In (I4/mmm) by HSE06 → cell volume per atom 26.6 Å3/atom [measured: volume 25.49 Å³/atom (diffraction)]
BaCo4Rh4Sn8Sr3 (I4mm) by PBEsol → cell volume per atom 20.9 Å3/atom
AsCaP2 (P-1) by r2SCAN → cell volume per atom 21.6 Å3/atom
DyGa4Ti2 (I4/mmm) by PBEsol → cell volume per atom 17.1 Å3/atom
In2Te4Tl2Zr (P-1) by MACE-MPA-0 (machine-learned potential) → cell volume per atom 34.3 Å3/atom
Ge2Ni4PdPt3Ti2 (I4mm) by r2SCAN → cell volume per atom 14.0 Å3/atom
BaZnAl3 (I-4m2) by MACE-MPA-0 (machine-learned potential) → cell volume per atom 23.4 Å3/atom
AuGa2Pt (Pmc21) by SevenNet-l3i5 (machine-learned potential) → cell volume per atom 17.6 Å3/atom
Sc4IrCu2In (C2/m) by SevenNet-l3i5 (machine-learned potential) → cell volume per atom 18.7 Å3/atom
Sc3IrRh2Sn3 (P-62m) by r2SCAN → cell volume per atom 19.0 Å3/atom
AgTe2Y (P-421m) by BEEF-vdW → cell volume per atom 30.6 Å3/atom
ClH4N phase III by PBEsol → cell volume per atom 9.0 Å3/atom
CdMg4ZnTe6 (Cm) by PBEsol → cell volume per atom 32.6 Å3/atom
AsCoFeLaN (Cmc21) by MACE-MPA-0 (machine-learned potential) → cell volume per atom 14.2 Å3/atom
InS4Sc8 (I4/m) by PBEsol → cell volume per atom 20.0 Å3/atom
LiPbRhZr (F-43m) by r2SCAN → cell volume per atom 17.4 Å3/atom
Hf4Zr4Ir4Co3Ni (P-43m) by r2SCAN (remark: not the ground state) → cell volume per atom 17.1 Å3/atom
C2N2Nb3Zr (P4/mmm) by PET-OMat-S (machine-learned potential) → cell volume per atom 11.6 Å3/atom
Pt5Cu4 (I4/mmm) by r2SCAN+D3(BJ)-ATM → cell volume per atom 13.7 Å3/atom
Co2TeO3Cl2 (P21/m) by rVV10 (remark: doubtful: it relaxed to a cell whose proportions differ from the given one's by over 8%) → cell volume per atom 17.2 Å3/atom
Be8HfZr3 (Fmmm) by PET-OMAD-S (machine-learned potential) → cell volume per atom 13.2 Å3/atom
Y3Sc3AsS5 (Cm) by r2SCAN → cell volume per atom 20.0 Å3/atom
Sr2Mg2GaSn (P21/m) by HSE06 → cell volume per atom 29.4 Å3/atom
rhombohedral FeLaO3 by PBEsol (remark: doubtful) → cell volume per atom 11.2 Å3/atom [measured: FeLaO3 (Pnma): volume 12.11 Å³/atom (diffraction)]